Simulation summary

Within DFT-LDA, K2TaSbO6 in P4/mmm (remark: doubtful: it includes the strain energy of another functional's geometry) is found to have a ΔHf of -2.49 eV/atom. ordered InP0.25As0.75 in R3m, #160 ((0001)-plane biaxial strain: +4.5%) was studied in LAK, where its E_strain equals 39.42 meV/atom and its half-trace of the in-plane stress tensor (compression negative) equals 4.627 GPa. IrSTe in Cm, #8 was studied in PET-OMat-S (machine-learned potential), where its ΔHf equals -0.25 eV/atom. the Ti-Nb-Co-Al compound TiNbCo4Al2 in Pmm2, #25 was studied in PET-OMat-S (machine-learned potential), where its minimum optical phonon frequency ω_min at the Γ point (imaginary modes negative) equals 131.1 cm^-1. rutile tin dioxide was studied in DFT (PBE), where its calculated density equals 6.681 g/cm³, its mean NN distance equals 2.084 angstrom, its lattice constant a equals 4.816 angstrom, its c equals 3.230 angstrom and its smallest separation between any tin atom and another atom equals 2.084 angstrom. In experiments on it, the density is 6.9 g/cm³ (cassiterite, average for mineral) and a = 4.72, c = 3.16 Å (rutile type). Within PET-OMat-S (machine-learned potential), nitinol austenite is found to have a volume per atom of 13.6 Å^3/atom. Experiment gives TiNi (P21/m) a volume of 13.73 Å³/atom (diffraction). PdNiB2 in Pmn21 was studied in PET-OMat-S (machine-learned potential), where its ΔHf equals -0.08 eV/atom. Within DFT (PBE), the barium strontium niobium oxide Ba3SrNb2O9 in P-3m1, #164 ((0001)-plane biaxial strain: -1.5%) (remark: doubtful) is found to have a hole eff. mass (directional harmonic avg.) of 1.721 mₑ. Within DFT (PBEsol), the Ti-Ta-Nb-Co compound Ti2Ta2NbCo5 in P4/mmm, #123 ((110)-plane biaxial strain: -1.5%) is found to have a volume per atom of 13.1 Å^3/atom. Within DFT (PBEsol), the Ti-W-Ru compound TiWRu2 in P4/mmm, #123 is found to have a lattice constant a of 2.949 angstrom, a c of 6.583 angstrom, a calculated density of 12.58 g/cm³ and a mean NN distance of 2.623 angstrom. Within DFT (PBEsol), the Pt-Cu-Al compound PtCuAl4 in P4/mmm, #123 (P = 2.5 GPa) is found to have a calculated E_gap of 0.00 eV. Within PET-MAD-S 1.6 (machine-learned potential), MoWS6 in P4mm (remark: doubtful: it relaxed to a cell whose proportions differ from the given one's by over 8%) is found to have a volume per atom of 28.1 Å^3/atom. ZrHf3Si2Ge2 in Pm was studied in revPBE, where its volume per atom equals 18.3 Å^3/atom. the indium scandium oxide InScO3 in C2/m, #12 was studied in r2SCAN meta-GGA, where its hole eff. mass (directional harmonic avg.) equals 2.727 mₑ. Within rev-vdW-DF2, sodium tetrafluoroantimonate in R-3m, #166 (remark: doubtful) is found to have a hole eff. mass (directional harmonic avg.) of 2.977 mₑ. the Ti-Ta-Nb-Co compound TiTaNb2Co8 in R3m, #160 was studied in DFT (PBEsol), where its density of states within about 0.4 eV of the Fermi energy equals 1.436 states/eV per atom.